Formula & Symmetry & System & Functional & Remark & Result & observed \\
\hline
In₂Ga₂P₃As & Pm, #6 & - & DFT-PBEsol & - & V/N 23.3 Å3/atom & - \\
CoMgCr₄O₈ & F4̄3m, #216 & - & PET-OMat-S (machine-learned potential) & not the ground state; without LO-TO splitting & highest optical phonon frequency at Γ 649 cm-1 & - \\
Hg2Zn4Se5Te & P3m1 & - & DFT (LDA) & doubtful: it includes the strain energy of another functional's geometry & heat of formation -0.35 eV/atom & - \\
Zr₃Si₅C₈ & P4̄, #81 & - & DFT (LDA) & - & electron effective mass 0.43 m_e & - \\
Zr₂GeSiO₈ & I4̄, #82 & - & DFT-PBEsol & without LO-TO splitting & highest optical phonon frequency at Γ 841 cm-1 & - \\
Sc2MgHfO6 & R-3 & at 3 GPa & DFT-HSE06 & - & calculated Eg 6.23 eV & - \\
Y3InGa3AlN8 & Pm & - & DFT-PBE & - & a-axis length 6.030 Å; b 3.479 Å; lattice parameter c 11.08 Å; density ρ 5.213 g/cm³; average nearest-neighbor distance 2.029 Å; lattice parameter β (conventional cell) 90.22 degrees & - \\
hexagonal close-packed Zr & - & - & CHGNet 0.3.0 (machine-learned potential) & - & V/N 23.5 Å3/atom & volume = 23.28 Å³/atom (diffraction) \\
MnFeCo₆ & P4/mmm, #123 & at 6 GPa & DFT-PBEsol & - & electronic density of states near the Fermi level (within about 0.2 eV) 1.465 states/eV per atom; DOS spin polarization near EF 37.30 %; maximum atom-resolved spin moment 2.248 Bohr magnetons & - \\
Sn₂GeSi & P3m1, #156 & +2% uniaxial strain along [0001] & DFT-PBE & - & ⟨ε⊥⟩ -0.595 % & - \\
Ge2CSe6 & C222 & - & DFT-PBE & - & a-axis length 6.502 Å; b 12.34 Å; lattice parameter c 6.957 Å; density ρ 3.754 g/cm³; average nearest-neighbor distance 2.197 Å; shortest center-to-vertex distance in the C coordination polyhedron 2.019 Å & - \\
Pb₂TiSnO₆ & Amm2, #38 & - & PBE0 & - & calculated Eg 3.94 eV & - \\
ZnSe & I4̄m2, #119 & on the lattice of MnSe & PBE+U & - & shear modulus (VRH average) 22.80 GPa; E_Hill 53.03 GPa; C11 57.55 GPa; C12 5.89 GPa; C13 14.67 GPa; C33 50.56 GPa & unstrained ZnSe (F-43m): shear modulus = 29.1 GPa, Young's modulus = 70 GPa (polycrystal, CVD) \\
NiMn & R3̄m, #166 & - & DFT-PBEsol & - & electronic density of states near the Fermi level (within about 0.2 eV) 1.735 states/eV per atom; average Fermi velocity 2.652 10⁵ m/s; maximum atom-resolved spin moment 0.001 Bohr magnetons & - \\
rock-salt SiC & Fm-3m & +1% biaxial strain in the (001) plane & non-SCC DFTB (tight binding) & - & V/N 11.6 Å3/atom & unstrained SiC (R3m): volume = 10.33 Å³/atom (diffraction) \\
In₂GaN₃ & P3̄m1, #164 & +0.75% biaxial strain in the (10-10) plane & PET-OMAD-S (machine-learned potential) & - & lowest optical-branch frequency at the BZ center (negative for an imaginary mode) 84.05 cm-1 & - \\
Ge₃N₂P₂ & Pm, #6 & - & MACE-MPA-0 (machine-learned potential) & - & V/N 16.5 Å3/atom & - \\
BaSr2Sn3O9 & P4/mmm & +3% biaxial strain in the (001) plane, other dimensions held & DFT-PBEsol & - & energy relative to the unstrained structure 25.29 meV/atom; average in-plane stress (σxx + σyy)/2 (tensile > 0) 9.491 GPa & - \\
L12 MgAg₃ & Pm3̄m, #221 & - & DFT-PBE & - & C44 44.17 GPa; polycrystalline Poisson's ratio ν (Hill average) 0.337; longitudinal wave velocity of the polycrystalline aggregate 3.830 km/s; speed of sound (shear waves, polycrystal) 1.900 km/s; elastic-constant Debye temperature TD 241.6 K & - \\
NaGeVO₄ & Pnma, #62 & - & PBE+U & - & maximum atom-resolved spin moment 1.890 Bohr magnetons & - \\
GaInSb₂ & P3m1, #156 & - & DFT (LDA) & - & B0 50 GPa & - \\
NaSrNi₂F₇ & Imma, #74 & - & PBE+U & - & V/N 13.4 Å3/atom & - \\
Ti₂Pt₃Se₁₀ & P3̄m1, #164 & -0.5% biaxial strain in the (11-20) plane & PBE+D3(BJ) & - & V/N 20.4 Å3/atom & - \\
GeSSe & P3m1, #156 & - & r2SCAN+rVV10 & - & V/N 21.4 Å3/atom & - \\